DFT results

GGA-PBEsol predicts that W8CoPtSi2 (P422) has a calculated band-gap energy of 0.0 eV.
GGA-PBEsol predicts that Cs2AgYCl6 (Fm-3m) (+4.5% uniaxial strain parallel to [001]) has a volumetric mass density of 3.724 g cm⁻³, an average nearest-neighbor distance of 2.828 Å, a shortest Cl–neighbor distance in the first coordination shell of 2.603 Å, a d_max from Cl to its first coordination shell of 2.892 Å and a mean lateral strain ε_lat of -1.164 %.
GGA-PBE gives HfNiGe (Pnma) an E_form of -0.7 eV atom⁻¹.
PBE+D3 gives In2Ga2PSb3 (Amm2) (+2.4% equibiaxial strain in (001), other strain components zero) a total energy per atom referenced to zero strain of 10.12 meV/atom and a mean in-plane stress σ_∥ (positive = tensile) of 2.350 GPa.
DFT-LDA gives ordered Ge0.5Si0.5S2 (I-4) (remark: doubtful) a hole effective mass (harmonic mean over directions) of 1.010 m₀.
PET-MAD-S 1.6 (machine-learned potential) gives CsSnBrI2 perovskite (P4/mmm) a C44 of 5.67 GPa, a Poisson's ratio (Voigt–Reuss–Hill average) of 0.288, a polycrystalline longitudinal sound velocity of 2.579 km/s, a v_t (polycrystal) of 1.408 km/s and a Debye temperature Θ_D from the average sound velocity of 131.4 K.
GGA-PBEsol predicts that L10 TiGa (+2.4% uniaxial strain parallel to [001]) has a calculated band-gap energy of 0.0 eV.
r2SCAN meta-GGA gives CuSn4 (Ccce) (remark: doubtful) a DOS within ~0.2 eV of E_F of 0.401 states/eV per atom.
GGA-PBEsol predicts that cubic antiperovskite Cu3AgN has a volumetric mass density of 8.837 g cm⁻³, an average nearest-neighbor distance of 2.104 Å, a lattice parameter along the a axis of 3.887 Å and a mean Cu-site bond distance (CN = 2) of 1.943 Å. Experimentally, Cu3AgN (Pm-3m) has a = 3.98 Å (film, X-ray diffraction).
GGA-PBEsol predicts that KLaTi2O6 (Fm-3m) (remark: doubtful) has a hole effective mass (harmonic mean over directions) of 1.209 m₀.
PET-OMat-S (machine-learned potential) predicts that Au2InSb (P4/mmm) (remark: doubtful: it relaxed to a cell whose proportions differ from the given one's by over 8%) has a lowest Γ-point phonon frequency excluding acoustic modes (imaginary reported as negative) of -35.74 cm^-1.
GGA-PBEsol gives Cs2Sn2Cl3Br3 (Pmm2) (-1.2% biaxial strain in the (001) plane) (remark: doubtful: the gap is so narrow that the bands may be inverted) an electron effective mass of 0.08 m₀.
DFT-LDA gives K2TaNbS6 (P4/mmm) an E_form of -1.1 eV atom⁻¹.
PBE+D3(BJ) gives InVP2Cl2 (Amm2) (remark: doubtful) a DOS within ~0.2 eV of E_F of 0.516 states/eV per atom.
GGA-PBE gives In3GaP2As2 (Cm) ((010) plane strained biaxially by -1.6%) a total energy per atom referenced to zero strain of 4.893 meV/atom and a mean in-plane stress σ_∥ (positive = tensile) of -1.871 GPa.
PBE+U predicts that Y2MnFeO6 (P21/c) has a lattice parameter along the a axis of 5.323 Å, a b lattice parameter of 5.763 Å, a unit cell dimension c of 9.200 Å and an interaxial angle β in the conventional cell of 124.8 deg.
GGA-PBE predicts that CuCo2P2I2 (F-43m) has a net spin moment of 0.1 μ_B/atom.
GGA-PBEsol predicts that In2GaAlO6 (R3) (+3% equibiaxial strain in (0001), other strain components zero) has a total energy per atom referenced to zero strain of 26.45 meV/atom, a mean in-plane stress σ_∥ (positive = tensile) of 12.92 GPa and a hole effective mass (harmonic mean over directions) of 2.551 m₀.
DFT-LDA predicts that SnGeSi2O8 (C2) ((100) plane strained biaxially by +2.4%) (remark: doubtful: it relaxed to a cell whose proportions differ from the given one's by over 8%) has a calculated band-gap energy of 3.0 eV.
PET-OMat-S (machine-learned potential) predicts that Co2ZrSnH6 (Amm2) has a lowest Γ-point phonon frequency excluding acoustic modes (imaginary reported as negative) of 77.59 cm^-1.
PBE+D3(BJ) gives Se (Pbam) (remark: doubtful) a Fermi velocity averaged over the Fermi surface of 11.68 10⁵ m/s.
HSE06@PBE gives CaGa4O7 (C2/c) (-2% uniaxial strain parallel to [001]) a calculated minimum direct band gap of 4.101 eV.
DFT-LDA gives Ag2GaVTe4 (I-4) (+3% uniaxial strain parallel to [001]) a largest single-site spin moment (m_max) of 1.793 μ_B, a total energy per atom referenced to zero strain of 2.006 meV/atom and a uniaxial stress σ (positive in tension) of 0.782 GPa.
GGA-PBE predicts that KLaZr2O6 (Amm2) has an E_form of -3.2 eV atom⁻¹.
GLLB-SC predicts that PbZn3Se2Te2 (Cm) has a hole effective mass (harmonic mean over directions) of 0.574 m₀.
rev-vdW-DF2 predicts that Sn7ZnSe8 (Cm) has a calculated band-gap energy of 0.3 eV.
PBE+D3(BJ) gives WS2 (P63/mmc) (+1.2% biaxial strain in the (0001) plane) a calculated band-gap energy of 0.9 eV. Measurements on unstrained WS2 (P63/mmc) find a band gap of 1.3 eV (approximate).
GGA-PBEsol predicts that Ti3GeO8 (Pm) (-1% uniaxial strain parallel to [010]) has a volume of 16 Å3/atom.
r2SCAN+rVV10 gives WAsI (Pm) (-4.5% equibiaxial strain in (001), other strain components zero) a DOS within ~0.4 eV of E_F of 0.440 states/eV per atom.
r2SCAN meta-GGA predicts that ordered Ta1.5Nb1.5C2 (P3m1) (in the unit cell of Hf3Nb3C4) (remark: doubtful: the average over energy may be far from the value at the Fermi level itself, and can even change the other way) has a DOS within ~0.2 eV of E_F of 0.613 states/eV per atom.
AM05 gives Fe4MnNi2 (R-3m) a net spin moment of 2.0 μ_B/atom.
DFT-LDA gives ordered WSe1.5Te0.5 (P-3m1) a hole effective mass (harmonic mean over directions) of 0.938 m₀.